| crystal | space group | system | measured | functional | remark | result |
|---|---|---|---|---|---|---|
| ordered Mg₀.₂₅Cd₀.₇₅Te₀.₂₅Se₀.₇₅ | R3m | - | - | HLE17 | - | hole effective mass (harmonic mean over directions) 0.428 m_e |
| Zn5SeTe4 | I-4m2 | - | - | r2SCAN+SOC | - | hole effective mass (harmonic mean over directions) 0.212 m_e |
| NbRb₂O₃F | I4mm | - | - | r2SCAN meta-GGA | - | hole effective mass (harmonic mean over directions) 1.663 m_e |
| HfCu₂Rb₂Te₄ | C222 | - | - | r2SCAN meta-GGA | - | hole effective mass (harmonic mean over directions) 0.793 m_e |
| MgBeSe2 | I-42d | - | - | DFT-LDA | - | hole effective mass (harmonic mean over directions) 0.480 m_e |
| AgCuLiCsBr₄ | C2 | - | - | BLYP | - | hole effective mass (harmonic mean over directions) 1.361 m_e; mixing energy relative to CsLiCu₂Br₄ and CsLiAg₂Br₄ in the I222 structure 2.077 meV per atom |
| Pb₄BaTe₂S₃ | Imm2 | - | - | r2SCAN meta-GGA | - | hole effective mass (harmonic mean over directions) 0.186 m_e |
| NiCl₂ | P6₃mc | - | NiCl2 (R-3m): ordered moment 2.11 μB (for Ni) | r2SCAN+rVV10 | - | hole effective mass (harmonic mean over directions) 1.171 m_e; maximum local spin moment 1.594 μ_B |
| Mg₂SrSb₂O₈ | P3̄ | - | - | r2SCAN meta-GGA | doubtful | hole effective mass (harmonic mean over directions) 6.301 m_e |
| ordered Mg₀.₅Cd₀.₂₅Hg₀.₂₅Se₀.₂₅Te₀.₇₅ | Pm | - | - | GGA-PBEsol | - | hole effective mass (harmonic mean over directions) 0.302 m_e; G_VRH 12.60 GPa; VRH Young's modulus 34.27 GPa; maximum phonon frequency at Γ (simulation cell) 259.1 cm-1; mixing energy relative to Mg₂Cd₂SeTe₃ and Mg₂Hg₂SeTe₃ in the Pm structure 0.397 meV per atom; Poisson's ratio (Voigt–Reuss–Hill average) 0.360 |
| ordered ScOCl₀.₅Br₀.₅ | Pmm2 | 2D sheet, 2-layer stack | - | N12 | - | hole effective mass (harmonic mean over directions) 1.222 m_e |
| ordered InSe₀.₂₅S₁.₇₅ | Cm | - | - | r2SCAN+D3(BJ) | doubtful | hole effective mass (harmonic mean over directions) 0.660 m_e |